Simulation summary

| compound | space group | measured | functional | result |
|---|---|---|---|---|
| tetragonal AlScY2O6 | P4/mmm | - | MACE-MPA-0 (machine-learned potential) | bulk modulus 172 GPa |
| cubic Sc2MgS4 | Fd-3m | band gap = 3.0 eV (powder, 300 K, optical) | HSE06 | calculated minimum direct energy gap 2.616 eV |
| rhombohedral InZnScO4 | R3m | - | SevenNet-l3i5+D3(BJ) (machine-learned potential) | enthalpy of formation -2.2 eV per atom |
| trigonal Pt4TiTe6Se4 | P3m1 | - | vdW-DF-cx | V/N 24 A^3/atom |